Calculated properties

ordered AlP0.5As0.5 (Cm, no. 8), V_As[0], biaxial ε∥ = -3.6% in (11-20) ({110} in cubic indices), 36 atoms/cell, μi from the pure elements by PBEsol -> energy of formation 3.08 eV
ordered W0.5Mo0.5Si2 (Cmmm, no. 65) by PBEsol -> wavenumber of the lowest-lying optical phonon at the Brillouin zone centre (negative if imaginary) 176.0 1/cm
baddeleyite-type TaNO(001) surface, 5.1 Å thick film by LDA -> valence band maximum below the vacuum level 7.16 eV
ordered Sn0.5Ge0.5Bi2Se4 (Cm, no. 8) by r2SCAN+D3(BJ) -> lattice parameter along the a axis 26.98 Å, lattice parameter b 4.106 Å, unit cell dimension c 7.114 Å, density 7.019 g/cm^3, mean nearest-neighbour distance 2.819 Å, β (conventional cell) 95.05 degrees
Ti3LiS6 (P-3m1, no. 164), Pb_Ti (site 2 of 2), substitution level 1/9 by r2SCAN -> mean density of states in a window of roughly ±0.4 eV centred on EF 0.402 states/eV per atom
Pd (Fm-3m) by WC -> mean density of states in a window of roughly ±0.2 eV centred on EF 2.111 states/eV per atom, average Fermi velocity 2.951 10⁵ m/s
ordered Si0.625Ge0.375 (P-43m, no. 215) by LDA (remark: doubtful: it includes the strain energy of another functional's geometry) -> ΔH_mix from the Fd-3m end members Ge and Si 15.05 meV per atom
ordered ScAs0.5P0.5 (P4/mmm, no. 123) by WC -> computed bandgap energy 0.00 eV
brannerite-type V2CdO6(010) surface, 5.3 Å thick film by vdW-DF-C09 -> valence band maximum below the vacuum level 7.02 eV
SnHfGeSiO8 (P-1, no. 2) by B3LYP -> computed bandgap energy 4.55 eV
Pt3S2Se4 (P3m1, no. 156) by LDA -> mean density of states in a window of roughly ±0.4 eV centred on EF 0.236 states/eV per atom
TiGeC2 (P63mc, no. 186), In_Ge, substitution level 1/8 by WC -> computed maximum bandgap in the neighbourhood of the Fermi energy 0.659 eV, computed gap between the highest occupied and lowest unoccupied levels 0.000 eV
MoWNbSi6 (Imm2, no. 44), V_Si[0] (next to 2 Mo, 2 Nb, 5 Si and 1 W), 27-atom supercell, referenced to the pure elements by PBE -> energy of formation 2.95 eV
BiMn (P63/mmc, no. 194) by PBEsol -> mean density of states in a window of roughly ±0.2 eV centred on EF 0.495 states/eV per atom, average Fermi velocity 5.282 10⁵ m/s, spin polarization ratio near the Fermi energy 1.82 %, largest atomic spin magnetic moment 3.555 μB [lab value: ordered moment 3.5 μB (single crystal, for Mn, 300 K, single-crystal neutron diffraction)]
In2Ru (Fddd, no. 70), H_i[0], periodic cell with 24 atoms by PBEsol -> maximum atomic displacement in the host lattice 0.097 Å
Al2Ga(001) surface (C2/c, no. 15), 6.9 Å thick film by MACE-MPA-0 (machine-learned potential) -> E_surf 0.62 J/m2
ordered Sn0.25Si0.75 (Pmma, no. 51), Ga_Sn, 25% Ga substitution by r2SCAN -> mean density of states in a window of roughly ±0.4 eV centred on EF 0.061 states/eV per atom
ZrSi2 (Fddd, no. 70), Ge_Si, substitution level 1/24 by PBEsol -> mean density of states in a window of roughly ±0.4 eV centred on EF 0.352 states/eV per atom
ordered NaReAs0.5P0.5 (P4mm, no. 99), at a (001) biaxial strain of +3% by optB88-vdW -> mean density of states in a window of roughly ±0.4 eV centred on EF 0.574 states/eV per atom
Ti3Se2Te4 (P3m1, no. 156), Cl_Se (site 1 of 2), substitution level 1/8 by PBE+D3(BJ) -> lattice parameter along the a axis 3.618 Å, unit cell dimension c 18.83 Å, ⟨d⟩ from the doped site to its 3 NNs 2.532 Å, lattice volume change on a per-atom basis 0.195 %
rhombohedral Bi (R-3m), (11-20) surface, 13.7 Å film by MACE-MPA-0 (machine-learned potential) -> E_surf 0.29 J/m2 [lab value: Bi (phase not stated): mean surface energy 0.5 J/m² (513 K)]
ordered Cd0.8Hg0.2S (R3m, no. 160) by PBE -> formation energy -0.53 eV per atom
Zr2NiZnAl2 (C2/m) by PET-OMat-S (machine-learned potential) -> formation energy -0.44 eV per atom
Sn4Ni3(110) surface (C2/m, no. 12), 7.7 Å thick film by PBE -> E_surf 1.01 J/m2